First-principles data

According to r²SCAN+rVV10, the tetragonal SFRO (100) surface (thickness t = 11.0 Å) (remark: doubtful) has a total magnetic moment per atom of 0.30 μ_B/atom.

According to LAK, a neutral Ge-on-Zn antisite in ZnGeN2 (R3m) (28-atom cell, from the pure elements) (remark: doubtful: it includes the strain energy of another functional's geometry) has a ΔEf of 2.09 eV.

At the vdW-DF3-opt2 level, a neutral O vacancy (site 5 of 5) in a sheet of B2S2O9 (52-atom cell) (remark: doubtful) shows an IP of 8.89 eV.

According to DD-PBE0, a neutral vacancy on the Sb sublattice (site 1 of 3) in Al5P2Sb3 (R3m, No. 160) (70 atoms per supercell) (remark: doubtful) has a net spin magnetisation per cell of 1 μ_B.

According to optPBE-vdW, the FePd4 (110) surface (I4/m, No. 87) (thickness t = 12.9 Å) has a D(E) averaged from about 0.2 eV below to about 0.2 eV above EF of 0.978 states/eV per atom, a spin polarization near the Fermi level of -48.23 % and a maximum site-projected spin moment of 3.243 μ_B.

According to DFT-HSE06, a Hf atom occupying a Sc lattice site (5-fold site) in GeSc2SiV2 (P4mm, No. 99) (x_Hf = 25%) has a D(E) averaged from about 0.4 eV below to about 0.4 eV above EF of 0.431 states/eV per atom, a spin polarization near the Fermi level of -6.21 %, a net spin magnetisation per cell of 2.557 μ_B and a maximum site-projected spin moment of 0.345 μ_B.

At the DFT-r2SCAN level, the CoCuSn2 (10-10) surface (P-3m1, No. 164) (thickness t = 3.4 Å) shows a work function Φ of 4.54 eV.

According to r²SCAN+D3(BJ), an Al atom occupying a Si lattice site in InS3Si (P-31m, No. 162) (1 out of 6) has a unit-cell parameter a of 6.233 Å, a lattice parameter c of 6.511 Å, an average distance from the impurity site to the 4 nearest atoms of 2.284 Å and a relative change in mean atomic volume of 0.865 %.

At the MACE-MPA-0 (machine-learned potential) level, the CoY2Zn (110) surface (P4/mmm, No. 123) (thickness t = 4.8 Å) shows a surface energy γ of 0.90 J/m2.

According to AM05, a neutral Si vacancy (14-fold site) in ZrTiGeSi3 (C2221) (36-atom cell, from the pure elements) (remark: doubtful: it includes the strain energy of another functional's geometry) has a ΔEf of 2.81 eV.

At the DFT (LDA) level, the CrRhTi2 (110) surface (P4/mmm, No. 123) (thickness t = 10.6 Å) shows a total magnetic moment per atom of 0.20 μ_B/atom.

In the lab, Ba2BiO6Ta (R-3) shows a band gap of 3.2 eV (film, 40 nm, optical absorption). According to DFT (LDA), a Zr atom occupying a Ta lattice site in Ba2BiO6Ta (R-3, No. 148) (1 out of 4) has a theoretical largest eigenvalue gap in the neighborhood of the Fermi level of 2.284 eV and a theoretical E_gap (HOMO-LUMO) of 0.000 eV.

At the r²SCAN+SOC level, a Si atom occupying an Al lattice site in AlSb3Zr5 (P63/mcm, No. 193) (1 out of 4) shows a D(E) averaged from about 0.4 eV below to about 0.4 eV above EF of 0.422 states/eV per atom.

At the optB88-vdW level, the BaCdO2 (001) surface (Pnma, No. 62) (thickness t = 11.9 Å) shows an IP of 5.11 eV.

At the DFT-r2SCAN level, AlFe3Nb2 (P63/mmc, No. 194) shows a total magnetic moment per atom of 0.85 μ_B/atom.

At the rev-vdW-DF2 level, YScAsTe (Cm) shows a D(E) averaged from about 0.4 eV below to about 0.4 eV above EF of 0.453 states/eV per atom.

At the rVV10 level, PtS6V2 (C2/m, No. 12) (remark: without LO-TO splitting) shows a highest-frequency Γ mode without LO–TO splitting of 397 1/cm.

At the DFT-r2SCAN level, the (11-20) surface of LiBaP (P-6m2) (4.4 Å film) shows a work function Φ of 1.52 eV.

At the HISS level, an isolated sheet of Bi2PbPo4 (R-3m, No. 166) (1 layer thick) shows an IP of 5.31 eV.

At the DFT-r2SCAN level, the FeNi4Pd (100) surface (C2/m, No. 12) (thickness t = 7.5 Å) shows a D(E) averaged from about 0.2 eV below to about 0.2 eV above EF of 0.769 states/eV per atom, a spin polarization near the Fermi level of -64.46 % and a maximum site-projected spin moment of 3.186 μ_B.

According to DFT-r2SCAN, a Sb atom occupying a Si lattice site in L21 Co2FeSi (1 out of 8) has a unit-cell parameter a of 5.655 Å, an average distance from the impurity site to the 8 nearest atoms of 2.525 Å and a relative change in mean atomic volume of 2.977 %.

At the DFT-r2SCAN level, Hf2NaO6Zr (Cm, No. 8) shows a formation enthalpy of -3.37 eV atom⁻¹.

At the DFT (LDA) level, the Mg2Pt3Ta (110) surface (P4/mmm, No. 123) (thickness t = 8.1 Å) shows a theoretical Eg of 0.00 eV.

According to EAM (force field), the Fe3Ni2 (100) surface (Pmna, No. 53) (thickness t = 8.0 Å) has a surface energy γ of 1.56 J/m2.